DFT results

Crystal & Symmetry & Case & Theory & Result & experiment \\
\hline
Pb2Hg3Se5 & I-4m2 & - & LDA & ΔE_f -0.18 eV atom⁻¹ & - \\
WSeTe & - & 2D sheet, strained +1% along both in-plane axes & Stillinger-Weber (force field) & ΔE vs. the undeformed cell 2.606 meV atom⁻¹; average in-plane stress (tensile positive) 1.215 N/m & - \\
InBN2 & P-6m2, hexagonal & - & r2SCAN+rVV10 & cell volume per atom 11.7 Å^3/atom & - \\
Si3Ge5 & P-43m & - & LDA & cell volume per atom 20.9 Å^3/atom & - \\
AgAl3 & P4/mmm, tetragonal & -1% equibiaxial strain in (001) & PBE & unit cell dimension a 2.860 Å; lattice parameter c 8.056 Å; mass density 4.759 g/cm3; mean distance to the closest neighbouring atom 2.851 Å; minimum distance from Al to its nearest neighbors 2.849 Å; longest Al–neighbour distance in the first coordination sphere 2.860 Å & - \\
D022 niobium trialuminide & - & - & PBE & DOS within ~0.2 eV of E_F 0.136 states/eV per atom; Drude ħω_p (rms average over x, y and z) 1.610 eV; in-plane Drude plasma frequency 1.559 eV; ω_p ∥ c 1.707 eV; direction-averaged resistivity scaling figure of merit (ρ_0λ) 72.61 10⁻¹⁶ Ω m²; resistivity–mean free path product in the basal plane 79.31 10⁻¹⁶ Ω m² & - \\
Na2Mg3Te4 & P-43m, cubic & - & WC & cell volume per atom 33.8 Å^3/atom & - \\
half-Heusler hafnium nickel tin & - & [111] axis strained by -4.5%, remaining dimensions unchanged & GW (G0W0 from PBEsol) & computed E_gap 0.59 eV & HfNiSn (F-43m): band gap = 0.49 eV (roughly, above 200 K, from the activation of conduction, on a single crystal) \\
HfMo2WN2 & P4mm, tetragonal & - & PW91 & cell volume per atom 12.7 Å^3/atom & - \\
Ba6SiGeO10 & I-42m, tetragonal & -1% equibiaxial strain in (110) & r²SCAN & unit cell dimension a 7.305 Å; lattice parameter c 11.34 Å; mass density 5.951 g/cm3; mean distance to the closest neighbouring atom 2.130 Å; minimum distance from Si to its nearest neighbors 1.643 Å; longest Si–neighbour distance in the first coordination sphere 1.646 Å & - \\
AlBP2 & Pm & -0.5% uniaxial strain along [001] & PBE & unit cell dimension a 6.215 Å; b lattice parameter 3.532 Å; lattice parameter c 8.803 Å; mass density 2.571 g/cm3; mean distance to the closest neighbouring atom 2.082 Å; minimum distance from B to its nearest neighbors 1.959 Å & - \\
scandium tantalate & P-4m2, tetragonal & - & GW (G0W0 from PBE) & computed smallest direct gap 4.341 eV & - \\